Formula  Symmetry  Case  Theory  Result  expt.
sulfur  P3121, #152  -  PET-OMat-S (machine-learned potential)  shear modulus (Hill average) 3.90 GPa; Young's modulus (Hill average) 9.63 GPa; elastic constant C11 3.30 GPa; elastic constant C12 0.89 GPa; elastic constant C13 -0.39 GPa; elastic constant C33 84.34 GPa  S (Fddd): Young's modulus = 19.4 GPa; S (orthorhombic, Fddd): shear modulus = 5.3 GPa (single crystal, 298 K, isotropic aggregate value)
wurtzite zinc selenide  P63mc, #186  B4-type starting model  DFT-PBEsol  shear modulus (Hill average) 28.11 GPa; Young's modulus (Hill average) 73.78 GPa; elastic constant C11 105.8 GPa; elastic constant C12 50.57 GPa; elastic constant C13 38.28 GPa  ZnSe (F-43m): shear modulus = 29.1 GPa, Young's modulus = 70 GPa (CVD material)
ordered AlP0.5As0.5  R3m, #160  -  DFT-PBEsol  shear modulus (Hill average) 42.50 GPa; Young's modulus (Hill average) 108.2 GPa; elastic constant C11 144.2 GPa; elastic constant C12 51.22 GPa; elastic constant C13 42.18 GPa  -
KRu2S6  Fd-3m, #227  -  MACE-MPA-0 (machine-learned potential)  shear modulus (Hill average) 4.41 GPa; Young's modulus (Hill average) 12.80 GPa; elastic constant C11 51.43 GPa; elastic constant C12 40.47 GPa; elastic constant C44 3.81 GPa; Poisson's ratio (Hill average) 0.452  -